| formula | symmetry | system | experiment | functional | remark | result |
|---|---|---|---|---|---|---|
| WMoO4 (tungsten molybdenum oxide) | Cm | atomically thin sheet, 1 layer | - | DFT-PBE | doubtful: it includes the strain energy of another functional's geometry | E_f -1.9 eV/atom |
| Pt3Se4Te2 | C2/m | - | - | DFT-PBE | - | unit-cell edge length a 20.15 Å; cell length b 3.880 Å; cell length c 5.472 Å; calculated density 8.976 g/cm³; mean nearest-neighbour (NN) spacing 2.573 Å; conventional-cell β 90.37 ° |
| TaHf3Se7Te | P3m1 | - | - | PW91 | - | density of states within about 0.4 eV of the Fermi energy 0.287 states/eV per atom |
| (111)-oriented fluorite-type CoSi2 surface | - | 15.3 Å film | - | revPBE | doubtful: it includes the strain energy of another functional's geometry | specific surface energy 1.4 J m-2 |
| La-Al compound La3Al11 | C2/m | V_{Al}^{×} center (10-fold site), 28-atom cell | - | DFT-r2SCAN | - | mean outward displacement of first-shell atoms from the defect site -0.045 Å; maximum host-atom displacement Δr_max 0.149 Å |
| Mg2PBr | P-6m2 | - | - | DFT-PBEsol | - | hole effective mass (harmonic mean over directions) 0.581 m_0; largest normal-mode wavenumber at the simulation cell's Brillouin-zone center 310.5 cm⁻¹ |
| Mg2PCl | P-6m2 | - | - | DFT-PBEsol | doubtful | hole effective mass (harmonic mean over directions) 0.622 m_0 |
| InGa2P3 (indium gallium phosphide) | P3m1 | (11-20) face, 5.9 Å film | - | PBE+D3(BJ) | doubtful: it includes the strain energy of another functional's geometry | specific surface energy 1.0 J m-2 |
| Sb2SSeTe | R3m | - | - | HSE06@PBE | - | theoretical smallest valence-to-conduction band gap at the same k-point 0.647 eV |
| SnTiS3Se | P3m1 | vanadium-for-tin substitution, 1 in 4 | - | PBE+D3(BJ) | - | total spin moment per cell 0.999 Bohr magnetons; max. atomic spin moment ms 1.003 Bohr magnetons |
| AlGaO3 (aluminum gallium oxide) | R3c | (11-20) face, 4.9 Å film | - | DFT-PBE | doubtful: it includes the strain energy of another functional's geometry | specific surface energy 1.7 J m-2 |
| Sc3InN4 (scandium indium nitride) | P4/mmm | (110) face, 6.8 Å film | - | DFT-PBEsol | - | theoretical electronic band gap 1.2 eV |
| Li4H3ZnN3 | Imm2 | In_{Zn} center, 1 in 4 | - | DFT-PBE | - | substitution energy E_sub 1.8 eV |
| Ba2ZrTiO6 (barium zirconium titanium oxide) | P4mm | O_{i}^{×} center, 30-atom cell, from the pure elements | - | LAK | doubtful: it includes the strain energy of another functional's geometry | ΔEf 1.7 eV |
| (001)-oriented ZrHf2CN2 surface | I4/mmm | 20.8 Å film | - | DFT-PBEsol | - | density of states within about 0.2 eV of the Fermi energy 0.243 states/eV per atom |
| La2Sb (lanthanum antimonide) | I4/mmm | H_{i}^{×} center, 30-atom cell, Sb-rich | - | RPBE | doubtful: it includes the strain energy of another functional's geometry | ΔEf -0.6 eV |
| GaInPSb | Cm | - | - | PET-MAD-S 1.6 (machine-learned potential) | - | E_f -0.2 eV/atom |
| VCo2Sn | Fm-3m | - | a = 5.96 Å (L2_1 Heusler) | DFT-PBE | - | unit-cell edge length a 6.021 Å |
| (10-11)-oriented ilmenite NbNaO3 surface | - | 4.4 Å film | - | DFT-PBEsol | - | specific surface energy 0.6 J m-2 |
| delta-WN | P-6m2 | - | volume 10.23 Å³/atom (diffraction) | DFT-PBE | - | atomic volume 10 Å³/atom |
| Pt4CoRu2Ge2Si2 | P3m1 | - | - | optB86b-vdW | - | density of states within about 0.4 eV of the Fermi energy 0.605 states/eV per atom |
| CrSiTe3 | - | atomically thin sheet | - | DFT-HSE06 | - | IP 5.4 eV |
| Sn2PtS4Se2 | P3m1 | As substituting for Se (next to 3 Pt), 1 in 8 | - | PBE+D3(BJ) | doubtful: the moment doesn't fit the electron count, so bands are partly filled on this k-mesh | total spin moment per cell 0.782 Bohr magnetons; max. atomic spin moment ms 0.112 Bohr magnetons |
| TaNbAs4 (tantalum niobium arsenide) | Cm | (010) face, 10.1 Å film | - | DFT-r2SCAN | doubtful | workfunction 4.6 eV |